{"formula": "Zn2FeAl3O8", "sg": "R-3m", "case": "neutral aluminum vacancy (V_Al)", "xc": "DFT (r2SCAN)", "M_tot(with vacancy) − M_tot(pristine) [μB]": 0.00}
{"formula": "Ag2PbO2", "sg": "C2/c", "xc": "DFT (r2SCAN)", "theoretical density [g cm⁻³]": 8.55, "energy above the lowest-energy combination of other phases [meV atom⁻¹]": -11, "E_coh [eV/atom]": 3.48}
{"formula": "NbMn2", "sg": "P63/mmc", "case": "(10-10) surface", "xc": "DFT (r2SCAN)", "adsorption energy of the undissociated H2O molecule with the r²SCAN meta-GGA [eV]": -0.80}
{"formula": "NaHgGe", "sg": "P21/c", "xc": "DFT (r2SCAN)", "volume per atom [Å^3/atom]": 23.5}
{"formula": "TiTaSi", "sg": "Fddd", "case": "interstitial He", "xc": "DFT (r2SCAN)", "binding energy of a single interstitial He atom [eV]": -2.97, "partial atomic volume of a single added He atom [Å3]": 4.8, "ΔM_tot of the cell on adding one He atom [μB]": 0.00}
{"formula": "MnFe2Co", "sg": "I4/mmm", "xc": "DFT (r2SCAN)", "G-modulus [GPa]": 86, "modulus of elasticity in tension [GPa]": 217}
{"formula": "Ca2Ni3O8", "sg": "C2/m", "xc": "r²SCAN+U", "theoretical density [g cm⁻³]": 4.44, "energy above the lowest-energy combination of other phases [meV atom⁻¹]": 29}
{"formula": "Ba4HfTi3O12", "sg": "I4mm", "case": "(211) surface plane", "xc": "r²SCAN+rVV10", "surface energy γ [J/m^2]": 1.34}
{"formula": "SrLaPd", "sg": "Cmcm", "xc": "r²SCAN+rVV10", "formation enthalpy [eV/atom]": -0.50}
{"formula": "Ta4AlC3", "sg": "P63/mmc", "case": "compare: mixture", "xc": "DFT (PBEsol)", "electronic band gap from the PBE functional revised for solids (PBEsol) [eV]": 0.00, "lab value": "band gap = 0 eV (β, metallic, no gap)"}
{"formula": "CdTiO3", "sg": "Pna21", "xc": "hybrid DFT (HSE06)", "calculated bandgap [eV]": 3.93, "lab value": "CdTiO3 (Pnma): band gap = 2.8 eV (powder, diffuse reflectance)"}
{"formula": "double perovskite Ba2YSbO6", "xc": "DFT (r2SCAN)", "formation enthalpy [eV/atom]": -2.95}
{"formula": "YCrO4", "sg": "I41/amd", "xc": "DFT (r2SCAN)", "net magnetic moment μ [μ_B/atom]": 0.17}
{"formula": "Hf2MnSi2", "sg": "C2/m", "xc": "DFT (r2SCAN)", "formation enthalpy [eV/atom]": -0.73}
{"formula": "HeMg6Nb2Rh8", "sg": "Fmmm", "case": "ISPIN = 1", "xc": "DFT (r2SCAN)", "theoretical density [g cm⁻³]": 7.68, "E_coh [eV/atom]": 4.23, "total density of states (TDOS) at E_F [per eV per atom]": 0.289}
{"formula": "BiP5", "sg": "Cmc21", "xc": "r²SCAN+rVV10", "net magnetic moment μ [μ_B/atom]": 0.00}
{"formula": "Mg8ZnN6", "sg": "P63/mcm", "case": "carbon incorporated on the nitrogen sublattice (C_N)", "xc": "the study of a defect (r²SCAN, against HSE06's band edges)", "E_form (mid-gap Fermi level, growth conditions favoring the defect) [eV]": 4.08}
{"formula": "Sc6O5", "sg": "C2/m", "case": "(20-1) surface plane", "xc": "r²SCAN+rVV10", "surface energy γ [J/m^2]": 1.57}
{"formula": "WB4", "sg": "P63/mmc", "xc": "DFT (r2SCAN)", "volume per atom [Å^3/atom]": 8.3}
{"formula": "MgAg2Au", "sg": "I4/mmm", "xc": "DFT (r2SCAN)", "net magnetic moment μ [μ_B/atom]": 0.00}
{"formula": "CdZn2Se3", "sg": "Cc", "xc": "HSE06 with spin-orbit coupling where it matters, averaged at 300 K, over all directions", "average effective mass of holes with the HSE06 hybrid functional [m₀]": 0.68}
{"formula": "SrMg9Au2", "sg": "I41/amd", "xc": "DFT (r2SCAN)", "formation enthalpy [eV/atom]": -0.31}
{"formula": "FeCo2Al8", "sg": "Immm", "xc": "DFT (r2SCAN)", "volume per atom [Å^3/atom]": 13.6}
{"formula": "TlHP2O7", "sg": "P21/c", "case": "(11-2) surface plane", "xc": "r²SCAN+rVV10", "remark": "perhaps lowered by a distortion", "surface energy γ [J/m^2]": 0.63}
{"formula": "Nd5Rh8Sn15", "sg": "Pm", "xc": "DFT (r2SCAN)", "formation enthalpy [eV/atom]": -0.72}
{"formula": "In2Al4O9", "sg": "P-3c1", "case": "zinc in an interstitial position (Zn_i)", "xc": "DFT (r2SCAN)", "voltage on addition of one Zn atom [V]": -2.63, "partial atomic volume of a single added Zn atom [Å3]": 32.6, "ΔM_tot of the cell on adding one Zn atom [μB]": 0.00}
{"formula": "Pb24HfTi7O40", "sg": "P1", "xc": "r²SCANh", "calculated energy gap including spin-orbit interaction [eV]": 3.44, "theoretical density [g cm⁻³]": 7.77, "energy above the lowest-energy combination of other phases [meV atom⁻¹]": 48}
{"formula": "TiW2Re", "sg": "Immm", "case": "(112) surface plane", "xc": "RPBE", "remark": "on (112), with the saddle 1.27 eV below the gas", "DFT-RPBE CO dissociation barrier starting from the gas-phase molecule [eV]": 0.00}
{"formula": "alpha-Ba2P2O7", "xc": "r²SCAN+rVV10", "net magnetic moment μ [μ_B/atom]": 0.00}
{"formula": "Nb3Mo3Al2", "sg": "R32", "xc": "DFT (r2SCAN)", "G-modulus [GPa]": 92, "modulus of elasticity in tension [GPa]": 240}
{"formula": "RbCeTe2", "sg": "R-3m", "xc": "DFT (r2SCAN)", "formation enthalpy [eV/atom]": -1.70}
{"formula": "Pt5GeP", "sg": "P4/mmm", "case": "(102) surface plane", "xc": "DFT (r2SCAN)", "remark": "perhaps lowered by a distortion", "surface energy γ [J/m^2]": 0.87}